DFT results

At the vdW-DF3-opt2 level, Rb2SF4Br2 [I4/mmm] (remark: without LO-TO splitting) shows a highest zone-center phonon of 473 cm-1.
At the r2SCAN-L level, Mg2PtAg [P4/mmm] shows a density of states within about 0.2 eV of the Fermi level of 0.362 states/eV per atom and a mean Fermi velocity of 7.714 10⁵ m/s.
According to rev-vdW-DF2, CaPtLi2 [P4/mmm] (on the lattice of CaPtAu2) has a lowest optical phonon at the zone centre (negative if imaginary) of 29.18 cm⁻¹.
At the r²SCAN level, Cd2STe [P-4m2] (+2.4% uniaxial strain along [100]) shows a volume of 30.2 Å³/atom.
At the HISS+SOC level, La4O4BrClI2 [I4mm] shows a hole mass (harmonic mean over directions) of 0.710 m_e, a shear modulus (Hill average) of 19.25 GPa, a Young's modulus (Hill average) of 45.29 GPa, a highest zone-centre vibration of the computed cell of 552.9 cm⁻¹, an energy of mixing from La2O2ClI and La2O2BrI in the P4mm structure of 2.284 meV/atom and a Poisson's ratio (Hill average) of 0.176.
At the HSE06 level, AgBiW2O8 [P-1] shows a transverse speed of sound in a polycrystal of 2.252 km/s and an elastic Debye temperature of 312.6 K.
At the rVV10 level, zirconium disulphide [R-3m] (+1% biaxial strain in the (0001) plane, other dimensions held) shows a calculated smallest direct gap of 1.367 eV.
At the PET-MAD-S 1.6+D3(BJ) (machine-learned potential) level, HgI2Br [P1] shows a shear modulus (Hill average) of 5.26 GPa, a Young's modulus (Hill average) of 13.51 GPa, a highest zone-centre vibration of the computed cell of 230.2 cm⁻¹ and a Poisson's ratio (Hill average) of 0.285.
According to PBEsol, Ti2VC3 [Immm] has a formation energy of -0.80 eV/atom.
According to HSE06, MnNiF6 [R-3] has a volume of 12.2 Å³/atom.
At the LDA level, MgZnO2 [P-6m2] (at 3 GPa) shows a volume of 10.8 Å³/atom.
At the r2SCANh level, Ba2TlTaO6 [Fm-3m] (+1.6% uniaxial strain along [001], other dimensions held) shows a calculated band gap of 3.63 eV.
According to HSE06, cubic gallium(III) antimonide has a volume of 28.9 Å³/atom.
According to HSE06, Ba6SrCa2Zn3 [Cmm2] has a volume of 46.0 Å³/atom.
At the EAM (force field) level, Pd4AuCu [P4/mmm] shows a lowest optical phonon at the zone centre (negative if imaginary) of 59.63 cm⁻¹.
According to PET-OMAD-S (machine-learned potential), AuCu3-type YPd3 has a volume of 16.7 Å³/atom. In the lab, it shows a volume of 16.74 Å³/atom (diffraction).